First-principles data

Within HSE06@PBE, GaSBr [Pmmn] (-2.4% axial strain in the [010] direction) is found to have a computed smallest direct gap of 2.158 eV. LaCuOSe (lanthanum copper oxyselenide) [P4/nmm] (biaxial ε∥ = +1%, (110) plane) was studied in DFT-PBE, where its computed smallest direct gap equals 1.430 eV. When unstrained LaCuOSe (P4/nmm) is measured, the band gap is 2.8 eV (powder, diffuse reflectance absorption edge).